Computed values

delafossite AgInO2 in R-3m, +1% biaxial strain in the (0001) plane, other dimensions held | vdW-DF-cx | calculated energy band gap 0.33 eV [experiment: unstrained AgInO2 (3-layer polytype, R-3m): band gap 2.05 eV (powder, diffuse reflectance)]
C in Fd-3m, +0.8% uniaxial strain along [001] | PBE0 | calculated energy band gap 5.94 eV [experiment: unstrained C (diamond, Fd-3m): band gap 5.5 eV (298 K)]
orthorhombic C<sub>3</sub>Hf<sub>2</sub>Ti in Immm | DFT (PBEsol) | calculated energy band gap 0.00 eV
calcite CCaO<sub>3</sub> in R-3c, under an applied pressure of 5 GPa | HSE06@PBE | calculated energy band gap 7.30 eV
trigonal GaN<sub>2</sub>Sc in P3m1 | PBE0 | calculated energy band gap 4.19 eV
trigonal C<sub>2</sub>TaV in P-3m1, fixed MoVC<sub>2</sub> cell | DFT (PBEsol) | calculated energy band gap 0.00 eV
orthorhombic GeSc in Cmcm | PBEsol+SOC | calculated energy band gap 0.00 eV
B4 MgSe, under an applied pressure of 3 GPa | GW (G0W0@PBE) | calculated energy band gap 4.33 eV [experiment: MgSe (zinc blende, F-43m) at ambient pressure: band gap 4.05 eV (300 K)]
zinc blende AlP | GW (G0W0@PBE) | calculated energy band gap 2.24 eV [experiment: band gap 2.45 eV (zincblende, 298 K, indirect)]
orthorhombic BrIn in Cmcm, fixed InI cell | MS2 | calculated energy band gap 1.32 eV [experiment: unstrained BrIn (Cmcm): band gap 2.13 eV (single crystal, 2 K, wavelength-modulated absorption)]
beta-ClCs | HSE06@PBE | calculated energy band gap 6.26 eV [experiment: ClCs (Pm-3m): band gap 8.3 eV]
cubic RuTaVW in F-43m | AM05 | calculated energy band gap 0.00 eV
SeZn, under biaxial strain of +2.4% in the (001) plane | DFT (PBEsol) | calculated energy band gap 1.04 eV [experiment: unstrained SeZn (sphalerite, F-43m): band gap 2.58 eV (at Γ)]
rock salt CaS, under an applied pressure of 2 GPa | GW (G0W0@PBE) | calculated energy band gap 4.00 eV [experiment: CaS (Fm-3m) at ambient pressure: band gap 4.41 eV]
3C-SiC in F-43m | DFT-LDA | calculated energy band gap 1.31 eV [experiment: band gap 2.4 eV (beta)]
rhombohedral AlGaN<sub>2</sub> in R3m, uniaxial strain ∥ [1-100]: +0.5% | DFT (PBE) | calculated energy band gap 2.47 eV